DFT results

Q: What does GGA-PBEsol give for In3Al3NP5 (P3m1) (at 3 gigapascals) (remark: without LO-TO splitting)?
A: The highest Γ-point phonon frequency is 528 cm^-1.

Task: estimate the r²SCAN result for NiAs-type MgTe (remark: without LO-TO splitting).
Answer: highest Γ-point phonon frequency 308 cm^-1

Q: What does PET-OMAD-S (machine-learned potential) give for Si3Ge7 (R3m) (remark: without LO-TO splitting)?
A: The highest Γ-point phonon frequency is 466 cm^-1.

Task: estimate the GGA-PBEsol result for Mg2ScPd2 (C2/m) (+1.6% uniaxial strain along [001], other dimensions held) (remark: without LO-TO splitting).
Answer: highest Γ-point phonon frequency 275 cm^-1

Experimentally, InN (F-43m) has a highest zone-centre phonon of 457 cm⁻¹ (film, Raman scattering).
Q: What does optB88-vdW give for rock salt InN (Fm-3m) ([110]–[001] shear strain: +6.75%) (remark: without LO-TO splitting)?
A: The highest Γ-point phonon frequency is 255 cm^-1.

Q: What does N12 give for B2NP (P3m1) (+1% biaxial strain in the (10-10) plane) (remark: without LO-TO splitting)?
A: The highest Γ-point phonon frequency is 940 cm^-1.

Task: estimate the GGA-PBEsol result for Y2AgO2 (I4/mmm) (remark: without LO-TO splitting).
Answer: highest Γ-point phonon frequency 524 cm^-1

Q: What does r²SCAN give for InGaAl2P2Sb2 (P2) (remark: without LO-TO splitting)?
A: The highest Γ-point phonon frequency is 378 cm^-1.

Task: estimate the GGA-PBEsol result for Ba3La (Pmm2) (remark: without LO-TO splitting).
Answer: highest Γ-point phonon frequency 87 cm^-1

Q: What does GGA-PBEsol give for Mg3Au2In (P4/mmm) (remark: without LO-TO splitting)?
A: The highest Γ-point phonon frequency is 260 cm^-1.

Q: What does r²SCAN give for TiNbO4 (I-4m2) (-1% uniaxial deformation along [001]) (remark: without LO-TO splitting)?
A: The highest Γ-point phonon frequency is 618 cm^-1.

Q: What does r2SCAN+D3(BJ) give for TiF (R-3m) (-1% equibiaxial strain in (0001)) (remark: without LO-TO splitting)?
A: The highest Γ-point phonon frequency is 548 cm^-1.